Crystal & Symmetry & expt. & Method & Remark & Heat of formation [eV/atom] \\
\hline
triniobium aluminide (Nb$_{3}$Al) & P4/mmm & Nb3Al (Pm-3n): formation enthalpy -77 kJ/mol (powder, 298 K, Knudsen effusion vapour pressure) & PET-OMat-S (machine-learned potential) & - & -0.17 \\
Zr4Pd3Au & Pm & - & MACE-MPA-0 (machine-learned potential) & - & -0.60 \\
GdSbSO$_{2}$ & Cm & - & r²SCAN & doubtful: it includes the strain energy of another functional's geometry & -1.98 \\
BAl$_{3}$AsSb$_{3}$ & P3m1 & - & SCAN+rVV10 & - & 0.16 \\
chromium(II) sulfide (CrS) & P6$_{3}$/mmc & CrS (phase not stated): formation enthalpy -155.7 kJ/mol (298 K) & MS0 & not the ground state; doubtful & -0.62 \\
HfSe & Cmcm & - & AM05 & doubtful: it includes the strain energy of another functional's geometry & -1.17 \\
MgSnO2 & Pmmn & - & revTPSS & doubtful: it includes the strain energy of another functional's geometry & -1.80 \\
Pb5SnS5Te & P3m1 & - & LDA & doubtful: it includes the strain energy of another functional's geometry & -0.46 \\
Sn$_{3}$CuPd$_{2}$ & R-3c & - & rMS-RPBEl & doubtful: it includes the strain energy of another functional's geometry & -0.40 \\
Mg$_{6}$Ir$_{2}$Ag & P-3m1 & - & MACE-MPA-0 (machine-learned potential) & - & -0.28 \\
LaTlSeTe & R3m & - & TPSS & - & -1.32 \\
Ta$_{7}$Co & Pm-3 & - & HSE06 & - & 0.08 \\
Sn$_{9}$Ge$_{3}$Si$_{8}$ & C2 & - & PET-MAD-S 1.6+D3(BJ) (machine-learned potential) & - & 0.12 \\
AuPd$_{2}$CuSn$_{2}$ & P3m1 & - & r²SCAN & - & -0.22 \\
BeHg4Se3Te2 & Imm2 & - & GGA-PBEsol & - & -0.20 \\
MgInF$_{5}$ & C2/c & - & LDA & doubtful: it includes the strain energy of another functional's geometry & -3.19 \\
Ta6Nb6PdPt3 & R3 & - & r²SCAN & - & -0.39 \\
Mg$_{3}$AuAg$_{2}$ & P4/mmm & - & LDA & doubtful: it includes the strain energy of another functional's geometry & -0.39 \\
C$_{18}$H$_{4}$Br$_{4}$N$_{4}$S$_{4}$ & P-1 & - & PET-OMat-S+D3(BJ) (machine-learned potential) & - & 0.08 \\
Pt2Co5Cu & Cmmm & - & HSE06 & doubtful: it includes the strain energy of another functional's geometry & -0.21 \\
C6H7NS3 & P21/m & - & rVV10 & - & -0.06 \\
LuMn2B6 & Immm & - & SevenNet-l3i5 (machine-learned potential) & - & -0.58 \\
ZrTiPd$_{2}$Si$_{2}$ & I-4 & - & LDA & doubtful: it includes the strain energy of another functional's geometry & -0.29 \\
S$_{3}$SeVW & P3m1, trigonal & - & optB86b-vdW & doubtful: it includes the strain energy of another functional's geometry & -0.91 \\
WMo$_{2}$S$_{2}$Se$_{2}$Te$_{2}$ & P3m1 & - & r²SCAN & doubtful: it includes the strain energy of another functional's geometry & -0.59 \\
Bi$_{2}$Sb$_{2}$SeTe$_{5}$ & Cm & - & rev-vdW-DF2 & doubtful: it relaxed to a cell whose proportions differ from the given one's by over 8% & -0.20 \\
Hg$_{2}$Ge$_{2}$PAs$_{3}$ & Pc & - & r²SCAN & - & 0.00 \\
K2Ag2TiSe4 & C222 & - & HSE06 & - & -1.05 \\
Pb2FeNbO6 & Fm-3m & - & LDA & not the ground state; doubtful: it includes the strain energy of another functional's geometry & -2.02 \\
TaMnIr$_{6}$ & P4/mmm & - & GGA-PBEsol & - & -0.40 \\
Pt$_{3}$Se$_{4}$Te$_{2}$ & Cm & - & HSE06+D3(BJ) & doubtful: it includes the strain energy of another functional's geometry & -0.45 \\
Sc$_{4}$As$_{3}$S & Cmmm & - & HSE06 & - & -1.74 \\